First-principles data

- RbCa2InI6 [P21/m]: HSE06 hybrid DFT calculated band gap 4.0 eV
- EuIrSi3 [I4mm]: DFT (PBE) bulk modulus 116 GPa
- Pd4Ge [I4/m]: DFT (PBE) bulk modulus 153 GPa
- HgCdBi2 [P212121]: r2SCAN meta-GGA formation energy 0.0 eV/atom
- Pr7Ir2Sb2P4 [P-3m1]: r2SCAN meta-GGA volume 27 Å³/atom
- Y2CuO4 [I4/mmm]: r2SCAN+rVV10 calculated band gap 1.0 eV
- vanadium pentoxide [C2/m]: r2SCAN+U calculated least direct gap 2.25 eV [experiment: V2O5 (Pmmn): smallest direct gap = 2.3 eV (powder, diffuse reflectance)]
- BaBeF4 [Pnma], gap: G0W0: the Bethe-Salpeter equation (on r2SCAN's bands) binding energy of the lowest singlet exciton by the Bethe-Salpeter equation 1.600 eV, height of the first bright exciton above the lowest singlet 48 meV, separation of the lowest singlet from the first that isn't dark 48 meV, total oscillator strength of the first bright exciton 0.16 per nm³, best-polarised oscillator strength of the first bright exciton 0.5 per nm³, height of the lowest singlet exciton above the lowest triplet 153.2 meV
- Sr2CoO3 [C2/m]: r2SCAN+U calculated least direct gap 2.32 eV
- CeNi4Zn [P-6m2]: r2SCAN meta-GGA volume 14 Å³/atom
- KCuF4 [Cmcm]: r2SCAN meta-GGA density 3.44 g/cm³, energy above competing phases -17 meV/atom, cohesive energy 3.58 eV/atom
- Sr6NiZn3 [Immm]: r2SCAN meta-GGA calculated band gap 0.0 eV